rev-vdW-DF2 gives PtPdSe4 (space group P21/c) a volume of 22.3 Å³/atom.

PET-MAD-S 1.6 (machine-learned potential) predicts that Ga7Te10 (space group R32) (biaxial ε_∥ = +2%, (0001) plane) has a volume of 33.4 Å³/atom. When unstrained Ga7Te10 (R32) is measured, the volume is 31.10 Å³/atom (diffraction).

PET-OMAD-S (machine-learned potential) gives Ta3VC4 (space group P21/m) (-1% biaxial strain in the (001) plane) a volume of 10.3 Å³/atom.

PBE0@PBE predicts that ZrSi2N4 (space group Pm) has a calculated band gap of 4.18 eV.

PW91 predicts that SnSi2CGe2 (space group Imm2) ([001]–[100] shear strain: +4.5%) has a density of states within about 0.2 eV of the Fermi level of 0.224 states/eV per atom.

DFT (PBEsol) predicts that tetragonal NaNbO3 (space group P4/mbm) (biaxial ε_∥ = -0.5%, (100) plane) has an energy relative to the unstrained cell of 0.777 meV/atom and a mean in-plane stress, positive in tension of -1.844 GPa.

MACE-MPA-0 (machine-learned potential) gives Sc2GaAlO6 (space group R3) an elastic constant C44 of 83.16 GPa, a Poisson's ratio (Hill average) of 0.286, a longitudinal speed of sound in a polycrystal of 8.075 km/s, a transverse speed of sound in a polycrystal of 4.423 km/s and an elastic Debye temperature of 670.4 K.

PET-OMat-S (machine-learned potential) predicts that BaPbZr2O6 (space group Pmm2) (-0.5% [001] uniaxial strain) has an energy relative to the unstrained cell of 0.193 meV/atom and a uniaxial stress, positive in tension of -0.833 GPa.